{"compound": "clinopyroxene calcium magnesium disilicate", "method": "HSE06, Reuss's bound, as under hydrostatic pressure", "bulk modulus [GPa]": 103, "experimental value": "bulk modulus 104.1 GPa (monoclinic clinopyroxene, single crystal, 300 K, single-crystal XRD in diamond anvil cell)"}
{"compound": "CuSiO3·H2O dioptase", "method": "r²SCAN+D3", "bulk modulus [GPa]": 101}
{"compound": "rhombohedral BFO", "space_group": "R3c", "method": "HSEsol", "bulk modulus [GPa]": 117, "experimental value": "bulk modulus 100 GPa (powder, synchrotron XRD in a diamond anvil cell at room temperature)"}
{"compound": "rock-salt EuSe", "space_group": "Fm-3m", "method": "optB86b-vdW", "bulk modulus [GPa]": 49, "experimental value": "bulk modulus 52 GPa (cubic)"}
{"compound": "reedmergnerite (BNaO8Si3)", "method": "r²SCAN0, Reuss's bound, as under hydrostatic pressure", "bulk modulus [GPa]": 72, "experimental value": "bulk modulus 69 GPa (reedmergnerite, single crystal, high-pressure X-ray diffraction)"}
{"compound": "211 MAX phase AlCTa2", "method": "MS2", "bulk modulus [GPa]": 208, "experimental value": "bulk modulus 251 GPa (by compression in a diamond-anvil cell)"}
{"compound": "half-Heusler BiLaPd", "method": "PBE+D3", "bulk modulus [GPa]": 78}
{"compound": "bismuth zinc oxyborate (Bi2ZnB2O7)", "space_group": "Pba2", "method": "optB88-vdW", "bulk modulus [GPa]": 102}
{"compound": "CaWO4", "space_group": "I41/a", "method": "PBE+U", "bulk modulus [GPa]": 72, "experimental value": "bulk modulus 78 GPa"}
{"compound": "PbBrF", "space_group": "P4/nmm", "method": "LAK, Reuss's bound, as under hydrostatic pressure", "bulk modulus [GPa]": 39}
{"compound": "PbAlO(BO3)", "space_group": "Pnma", "method": "DFT-LDA", "bulk modulus [GPa]": 89}
{"compound": "cubic Laves phase Al2Gd", "method": "optB86b-vdW", "bulk modulus [GPa]": 78, "experimental value": "bulk modulus 75.3 GPa"}
{"compound": "rock-salt lithium fluoride", "method": "DFT (PBEsol)", "bulk modulus [GPa]": 72, "experimental value": "bulk modulus 66.5 GPa (isothermal, static compression)"}
{"compound": "BFeO4Pb", "space_group": "Pnma", "method": "DFT (PBE)", "bulk modulus [GPa]": 46}
{"compound": "orthorhombic zinc monoantimonide", "method": "B3LYP", "bulk modulus [GPa]": 43, "experimental value": "bulk modulus 54.75 GPa (single crystal, 300 K, Hill average of ultrasonic elastic constants)"}
{"compound": "fcc iridium", "space_group": "Fm-3m", "system": "at the r²SCAN equilibrium geometry", "method": "RPA", "bulk modulus [GPa]": 360, "experimental value": "bulk modulus 371 GPa (fcc, 298 K, annealed)"}
{"compound": "CuSe3Br", "space_group": "Pmna", "method": "B3LYP, Reuss's bound, as under hydrostatic pressure", "bulk modulus [GPa]": 12}
{"compound": "potassium lead chloride (KPb2Cl5)", "space_group": "P21/c", "method": "RPBE, Reuss's bound, as under hydrostatic pressure", "bulk modulus [GPa]": 6}
{"compound": "rock-salt ytterbium(II) sulfide", "method": "revTPSS", "bulk modulus [GPa]": 73, "experimental value": "bulk modulus 72 GPa (298 K)"}
{"compound": "stibnite-type bismuth trisulfide", "method": "PBE+D3", "bulk modulus [GPa]": 41, "experimental value": "bulk modulus 36.6 GPa"}
{"compound": "chalcopyrite ZnGeAs2", "space_group": "I-42d", "method": "RPBE", "bulk modulus [GPa]": 54}
{"compound": "chalcopyrite cadmium germanium diarsenide", "space_group": "I-42d", "method": "RPBE", "bulk modulus [GPa]": 47, "experimental value": "bulk modulus 70 GPa"}
{"compound": "zinc-blende ZnS", "space_group": "F-43m", "method": "AM05", "bulk modulus [GPa]": 76, "experimental value": "bulk modulus 76.9 GPa (zincblende, experimental value quoted from literature)"}
{"compound": "thenardite-type cadmium orthosilicate", "method": "HSE06 hybrid DFT", "bulk modulus [GPa]": 123, "experimental value": "bulk modulus 119.5 GPa (by diffraction, on a single crystal)"}